Calculated properties

r2SCAN gives Ag3AuIn2 (space group Cmmm) a V/N of 19.0 Å^3/atom. r²SCAN+rVV10 predicts that LaY6Se8 (space group Fm-3m) has a V/N of 25.3 Å^3/atom. r2SCAN predicts that ErIrGe2 (space group Immm) has a V/N of 18.6 Å^3/atom. In the lab, it shows a volume of 18.43 Å³/atom (diffraction). r²SCAN+U predicts that Cu2Mn3Ti(PO4)6 (space group P1) has a V/N of 11.9 Å^3/atom. r2SCAN predicts that WIr2Al8 (space group Immm) has a V/N of 15.1 Å^3/atom. r2SCAN predicts that LiPr2RhO6 (space group P2_1/c) has a V/N of 12.0 Å^3/atom. r²SCAN+rVV10 predicts that K3SbCl7 (space group Cm) has a V/N of 29.9 Å^3/atom. r2SCAN predicts that CaLa2Sc (space group P4/mmm) has a V/N of 36.2 Å^3/atom. r2SCAN predicts that YPdGe (space group Imm2) has a V/N of 19.4 Å^3/atom. r2SCAN gives NiGaSi (space group F-43m) a V/N of 13.8 Å^3/atom. r²SCAN+rVV10 gives Li3Tl3CdI8 (space group R-3m) a V/N of 35.2 Å^3/atom. r2SCAN predicts that Ni5Zn4 (space group I4/mmm) has a V/N of 11.6 Å^3/atom. r²SCAN+rVV10 predicts that CsCuIBr6 (space group P1) has a V/N of 35.2 Å^3/atom. r2SCAN predicts that Li2PbHfF8 (space group I-4) has a V/N of 12.4 Å^3/atom. r2SCAN predicts that ZrTaRu2 (space group P4/mmm) has a V/N of 16.4 Å^3/atom. r2SCAN predicts that EuPd3B (space group Pm-3m) has a V/N of 16.3 Å^3/atom. Experiment gives EuPd3B (Pm-3m) a volume of 14.78 Å³/atom (diffraction). r2SCAN predicts that La8SnGe5 (space group I-4) has a V/N of 30.4 Å^3/atom. r²SCAN+rVV10 gives CsRbTiTe3 (space group C2/m) a V/N of 43.0 Å^3/atom. r2SCAN gives Ba2InSi (space group Amm2) a V/N of 36.8 Å^3/atom. r²SCAN+U predicts that K2NaMoO4 (space group I-4) has a V/N of 17.4 Å^3/atom. r2SCAN predicts that ScZr2P (space group Cmcm) has a V/N of 20.2 Å^3/atom. r2SCAN gives SrCaAg2Zn2 (space group P-3m1) a V/N of 24.2 Å^3/atom. r2SCAN predicts that Yb2Te4SO14 (space group P-1) has a V/N of 14.2 Å^3/atom. As measured, it has a volume of 13.84 Å³/atom (100 K, diffraction). r²SCAN+rVV10 gives Na2PoO2(OH)4 (space group C2/c) a V/N of 10.6 Å^3/atom. r²SCAN+rVV10 gives Tl2CuHgCl6 (space group C2/m) a V/N of 26.3 Å^3/atom. r²SCAN+rVV10 predicts that C11H11Cl4N3OPd (space group P-1) has a V/N of 11.2 Å^3/atom. r2SCAN gives TiNb2Rh3 (space group Cmmm) a V/N of 15.4 Å^3/atom. r²SCAN+rVV10 predicts that La9CSb5O4 (space group P4/n) has a V/N of 27.5 Å^3/atom. r²SCAN+rVV10 gives CaInP (space group Pnma) a V/N of 25.3 Å^3/atom. r2SCAN predicts that CaLaPtGa (space group Amm2) has a V/N of 25.6 Å^3/atom. r²SCAN+rVV10 predicts that Rb6AgI5 (space group C2/m) has a V/N of 48.3 Å^3/atom. r²SCAN+rVV10 predicts that KTaI3Cl3 (space group R3m) has a V/N of 38.9 Å^3/atom.